First-principles data

compound & space group & system & method & remark & result & measured \\
\hline
Sr$_2$AuP & R$\bar{3}$m, No. 166 & - & rMS-RPBEl & - & formation energy -0.88 eV/atom & - \\
ordered Ba$_{0.375}$Sr$_{0.625}$Pb$_2$ & Pm, No. 6 & on the lattice of Ba3Sr5Sn16 & vdW-DF-C09 & - & density of states within about 0.4 eV of the Fermi level 0.467 states/eV per atom & - \\
RbNa4CuO2Se & P4/mmm & - & MACE-MPA-0 (machine-learned potential) & - & volume 22.9 Å³/atom & - \\
Sn3Si7 & I-4m2 & +1.5% uniaxial strain along [110] & DFT (PBEsol) & without LO-TO splitting & highest zone-center phonon frequency 457 cm-1 & - \\
HfZr3N2 & Amm2 & - & r2SCAN meta-GGA & without LO-TO splitting & highest zone-center phonon frequency 546 cm-1 & - \\
WTaSi$_2$C$_4$ & P3m1, No. 156 & - & HSE06 hybrid DFT & - & density of states within about 0.2 eV of the Fermi level 0.260 states/eV per atom & - \\
RbPSe3 & Immm & - & HSEsol & - & computed smallest direct gap 1.496 eV & - \\
A15 V3Sn & Pm-3n & - & HSE06 hybrid DFT & - & volume 14.8 Å³/atom & volume = 14.99 Å³/atom (diffraction) \\
orthorhombic CdSO4 & Cmcm, no. 63 & - & r2SCAN meta-GGA & - & volume 12.2 Å³/atom & CdSO4 (Pmn21): volume = 12.12 Å³/atom (diffraction) \\
CaSn$_2$Se$_3$ & P$\bar{3}$m1, No. 164 & - & DFT-LDA & doubtful: the gap is so narrow that the bands may be inverted & mean electron effective mass 0.14 m_e & - \\
Cr$_2$MoIr$_6$Zn$_3$ & Cmmm, No. 65 & - & r2SCAN meta-GGA & - & density 15.73 g/cm³; mean distance to the nearest neighbour 2.574 Å; lattice constant a 3.904 Å; lattice constant b 11.75 Å; lattice constant c 7.130 Å; mean distance from Mo to its 12 nearest neighbours 2.701 Å & - \\
Cs$_2$TaOCl$_5$ & I4mm, No. 107 & - & r2SCAN meta-GGA & - & hole mass (harmonic mean over directions) 2.011 m_e & - \\
CsRbTe & P4/nmm, No. 129 & -3% biaxial strain in the (001) plane & DFT (PBEsol) & - & energy relative to the unstrained cell 6.396 meV/atom; mean in-plane stress, positive in tension -0.638 GPa & - \\
Cd$_3$Mn$_3$S$_2$Se$_4$ & P$\bar{3}$m1, No. 164 & - & DFT-LDA & not the ground state & density of states within about 0.4 eV of the Fermi level 0.313 states/eV per atom; spin polarisation near the Fermi level 4.58 %; largest spin moment on one atom 4.510 μB & - \\
SnSi3 & R3m & - & r2SCAN50 & - & computed smallest direct gap 3.161 eV & - \\
Cs$_2$Rb$_2$MgCd$_3$P$_4$ & Fmm2, No. 42 & - & r2SCAN meta-GGA & - & formation energy -0.55 eV/atom & - \\